[DFT-PBEsol] Nb5Fe (C2/m), lattice fixed to that of Zr5Fe: net magnetic moment = 0.13 μB/atom
[mBEEF] Sc4RhPt2Pd (R-3m): formation energy = -1.21 eV/atom
[DFT-PBEsol] RbMg4Sb3 (P4/mmm): volume = 30.4 Å³/atom
[hybrid DFT (HSE06)] PtCuF4 (Immm), ε_[100] = +3%, uniaxial (remark: doubtful: the k-mesh, or the interpolation on it, may be too coarse): largest spin moment on one atom = 0.726 μB
[hybrid DFT (HSE06)] Pb2MgCdSn2Se6 (C2), (010) biaxial strain, ε = -1.5%: computed smallest direct gap = 0.690 eV, energy relative to the unstrained cell = 3.906 meV/atom, mean in-plane stress, positive in tension = -1.566 GPa
[PET-OMat-S (machine-learned potential)] Ti2Ir2Co2CdGa (P-4m2): volume = 14.3 Å³/atom
[revTPSS] KAlSe2 (I4/mcm), (001) plane strained biaxially by +2.4%, remaining dimensions unchanged: mean electron effective mass = 0.23 m_e
[rVV10] C6H14N4O6 (P2_1/c) (remark: doubtful): hole mass (harmonic mean over directions) = 5.496 m_e
[MACE-MPA-0+D3(BJ) (machine-learned potential)] orthorhombic silicon diselenide: lowest optical phonon at the zone centre (negative if imaginary) = 49.65 cm⁻¹
[MEAM (force field)] rocksalt niobium monocarbide (Fm-3m): volume = 11.9 Å³/atom; vs experiment: volume 11.16 Å³/atom (diffraction)
[DFT (r2SCAN)] Al5Sb4As (R-3m): volume = 22.4 Å³/atom
[DFT-PBEsol] Ba3SiO (Pm-3m): volume = 29.6 Å³/atom
[DFT-PBEsol] NbPtAg3Pd (P1): volume = 16.0 Å³/atom
[hybrid DFT (HSE06)] Sr2MgSe3 (Immm): density = 4.414 g/cm³, mean distance to the nearest neighbour = 2.912 Å, lattice constant a = 4.211 Å, lattice constant b = 6.132 Å, lattice constant c = 12.71 Å, mean distance from the Sr site to its 6 nearest neighbours = 3.077 Å
[MS-PBEl] VSn2S6 (C2/m): density of states within about 0.2 eV of the Fermi level = 0.134 states/eV per atom, spin polarisation near the Fermi level = 79.85 %, largest spin moment on one atom = 1.162 μB
[r2SCAN+SOC] RhAl2 (I4/mmm): density of states within about 0.2 eV of the Fermi level = 0.274 states/eV per atom